Calculated properties

According to HSEsol, the (100) surface of Cu2Zn3 (space group Fdd2) (6.5 Å film) has a computed band gap Eg of 0.00 eV.

At the PBEsol level, the (100) surface of Cs2CuAuI6 (space group I4/mmm) (16.1 Å film) shows a computed band gap Eg of 0.79 eV.

According to HSE06, InTe (space group #58) has a computed band gap Eg of 0.00 eV. Experiment gives InTe (I4/mcm) a band gap of 0.22 eV (polycrystal, optical absorption).

At the HSE06 level, the Ti2Rh3 (001) surface (space group #139) (7.5 Å film) shows a computed band gap Eg of 0.00 eV.

At the HSE12s level, a sheet of W2N3 (space group P63/mmc) (2 layers) shows a computed band gap Eg of 0.00 eV.

At the r2SCAN level, the Sn2GeSi (001) surface (space group #11) (7.0 Å film, hydrogen-capped) shows a computed band gap Eg of 0.94 eV.

At the MS2 level, GaAlPAs (space group #156) shows a computed band gap Eg of 1.51 eV.

According to HSEsol, the Cs2PtF6 (10-10) surface (space group #164) (10.7 Å film) has a computed band gap Eg of 4.85 eV.

According to PBEsol, the Hf4RuRh3 (100) surface (space group #139) (9.0 Å film) has a computed band gap Eg of 0.00 eV.

At the r2SCAN level, HfTi3Pt6Ni6 (space group #42) shows a computed band gap Eg of 0.00 eV.

At the HSE06 level, the FeAl6Si2 (10-10) surface (space group #189) (5.8 Å film) shows a computed band gap Eg of 0.00 eV.

At the r2SCAN level, Rh4Cu3NiAl4 (space group #38) shows a computed band gap Eg of 0.00 eV.